Calculated properties

Task: estimate the r2SCAN+SOC result for TiGe (Cmcm).
Answer: density of states within about 0.2 eV of the Fermi level 0.473 states/eV per atom and mean Fermi velocity 2.841 10⁵ m/s

Q: What does LDA (VWN) give for Y2InS (R-3m) (remark: doubtful)?
A: The mean Fermi velocity is 4.247 10⁵ m/s.

Q: What does PET-OMat-S (machine-learned potential) give for monoclinic gallium(III) sulfide (Cc)?
A: The lowest optical phonon at the zone centre (negative if imaginary) is 76.37 cm⁻¹.

Task: estimate the DFT (PBEsol) result for Al4CN2O (I-42m).
Answer: calculated band gap 1.9 eV

Q: What does EAM (force field) give for MoNiAl2 intermetallic (Fm-3m) (+3% biaxial strain in the (001) plane)?
A: The volume is 15 Å³ per atom.

Q: What does vdW-DF2 give for Pt2RhCu3 intermetallic (P4/mmm) (remark: doubtful: it includes the strain energy of another functional's geometry)?
A: The formation energy is 0.1 eV per atom.

Task: estimate the HISS result for Ti2CSi MAX phase (+0.5% biaxial strain in the (0001) plane).
Answer: calculated band gap 0.0 eV

Q: What does HLE17 give for cobalt monoboride (CoB) (Pnma) (-1.6% biaxial strain in the (001) plane)?
A: The density of states within about 0.2 eV of the Fermi level is 0.172 states/eV per atom.

Task: estimate the r2SCAN+rVV10 result for AlZrCN (R3m).
Answer: volume 11 Å³ per atom

When Re (P63/mmc) is measured, the bulk modulus is 372 GPa (hcp, earlier compression experiment).
Task: estimate the PET-OMAD-S (machine-learned potential) result for hcp Re (P63/mmc).
Answer: bulk modulus 331 GPa

Q: What does r2SCAN+D3(BJ) give for ordered InSe0.75S0.25 (R3m) (-1% uniaxial strain along [11-20])?
A: The lowest optical phonon at the zone centre (negative if imaginary) is 17.78 cm⁻¹.

Task: estimate the WC result for MnFe3 intermetallic (Pm-3m).
Answer: density of states within about 0.2 eV of the Fermi level 1.458 states/eV per atom, mean Fermi velocity 2.252 10⁵ m/s, spin polarisation near the Fermi level -23.65 % and largest spin moment on one atom 2.970 μB